{"compound": "ordered In0.25Ga0.5Al0.25P", "space_group": "No. 115", "system": "+4.5% [001] uniaxial strain", "method": "PBEsol", "remark": "without LO-TO splitting", "highest optical phonon frequency at Γ [1/cm]": 437}
{"compound": "ordered Hg0.5Cd0.5S0.5Te0.5", "space_group": "No. 156", "method": "MACE-MPA-0 (machine-learned potential)", "remark": "without LO-TO splitting", "highest optical phonon frequency at Γ [1/cm]": 219}
{"compound": "ordered AlAs0.4Sb0.6", "space_group": "No. 119", "system": "(001)-plane biaxial strain: +0.5%", "method": "SevenNet-l3i5 (machine-learned potential)", "remark": "without LO-TO splitting", "highest optical phonon frequency at Γ [1/cm]": 328}
{"compound": "BGaN2", "space_group": "No. 156", "method": "r²SCAN", "remark": "without LO-TO splitting", "highest optical phonon frequency at Γ [1/cm]": 1056}
{"compound": "GaN2Y", "space_group": "No. 8", "method": "PET-OMAD-S (machine-learned potential)", "remark": "without LO-TO splitting", "highest optical phonon frequency at Γ [1/cm]": 692}
{"compound": "ordered GeS0.5Se0.5", "space_group": "No. 166", "method": "LDA", "remark": "without LO-TO splitting", "highest optical phonon frequency at Γ [1/cm]": 208}
{"compound": "Sn2CGe", "space_group": "P-4m2", "system": "at 1.5 GPa", "method": "PET-OMAD-S (machine-learned potential)", "remark": "without LO-TO splitting", "highest optical phonon frequency at Γ [1/cm]": 494}
{"compound": "SnO2", "space_group": "P6222", "method": "rigid-ion Morse (force field)", "remark": "without LO-TO splitting", "highest optical phonon frequency at Γ [1/cm]": 902, "experiment": "SnO2 (rutile, P42/mnm): highest zone-centre phonon = 779.2 cm⁻¹ (powder, Raman)"}
{"compound": "SnS2", "system": "sheet, +4% uniaxial strain along a shortest lattice vector, other dimensions held", "method": "PBEsol", "remark": "without LO-TO splitting", "highest optical phonon frequency at Γ [1/cm]": 344}
{"compound": "As2Ba2Ca3O2", "space_group": "No. 139", "method": "PBEsol", "remark": "without LO-TO splitting", "highest optical phonon frequency at Γ [1/cm]": 378}
{"compound": "CeSbSi2Ti2", "space_group": "No. 99", "method": "MACE-MPA-0 (machine-learned potential)", "remark": "without LO-TO splitting", "highest optical phonon frequency at Γ [1/cm]": 285}
{"compound": "lithium nitride", "space_group": "No. 191", "system": "(0001)-plane biaxial strain: +0.5%", "method": "AM05", "remark": "without LO-TO splitting", "highest optical phonon frequency at Γ [1/cm]": 689}
{"compound": "KMgSb", "space_group": "No. 129", "system": "-4.5% biaxial strain parallel to (001), zero out-of-plane strain", "method": "LDA", "remark": "without LO-TO splitting", "highest optical phonon frequency at Γ [1/cm]": 297}
{"compound": "Cu2GeMgTe4", "space_group": "No. 82", "method": "PET-MAD-S 1.6 (machine-learned potential)", "remark": "without LO-TO splitting", "highest optical phonon frequency at Γ [1/cm]": 266}
{"compound": "NbW3", "space_group": "No. 10", "method": "PBE", "remark": "without LO-TO splitting", "highest optical phonon frequency at Γ [1/cm]": 241}
{"compound": "tausonite (strontium titanate)", "system": "(001)-plane biaxial strain: +1%", "method": "PBE", "remark": "without LO-TO splitting", "highest optical phonon frequency at Γ [1/cm]": 508, "experiment": "unstrained SrTiO3 (cubic perovskite, Pm-3m): highest zone-centre phonon = 544 cm⁻¹ (single crystal, 300 K, infrared ellipsometry)"}
{"compound": "RuTiAl2", "space_group": "Fm-3m", "method": "PBEsol", "remark": "without LO-TO splitting", "highest optical phonon frequency at Γ [1/cm]": 346}
{"compound": "Ga2Hg2Mn", "space_group": "No. 69", "method": "MACE-MPA-0 (machine-learned potential)", "remark": "not the ground state; without LO-TO splitting", "highest optical phonon frequency at Γ [1/cm]": 272}
{"compound": "Cr2N5Ti3", "space_group": "No. 12", "method": "MACE-MPA-0 (machine-learned potential)", "remark": "without LO-TO splitting", "highest optical phonon frequency at Γ [1/cm]": 490}
{"compound": "AgBrClNa", "space_group": "No. 160", "method": "PBEsol", "remark": "without LO-TO splitting", "highest optical phonon frequency at Γ [1/cm]": 168}
{"compound": "CdMg2Pb", "space_group": "No. 25", "method": "MACE-MPA-0 (machine-learned potential)", "remark": "without LO-TO splitting", "highest optical phonon frequency at Γ [1/cm]": 181}
{"compound": "calcium magnesium nitride", "space_group": "No. 164", "method": "PBEsol", "remark": "without LO-TO splitting", "highest optical phonon frequency at Γ [1/cm]": 496}
{"compound": "rock-salt scandium monosulfide", "space_group": "No. 225", "system": "(001)-plane biaxial strain: +2%", "method": "LDA", "remark": "without LO-TO splitting", "highest optical phonon frequency at Γ [1/cm]": 348}
{"compound": "AlC2Ti", "space_group": "No. 123", "method": "rev-vdW-DF2", "remark": "without LO-TO splitting", "highest optical phonon frequency at Γ [1/cm]": 602}